[PBE+rVV10L] rock-salt TiN (space group Fm-3m): cell volume per atom = 9.5 Å³ per atom; vs expt.: volume 9.49 Å³/atom (diffraction)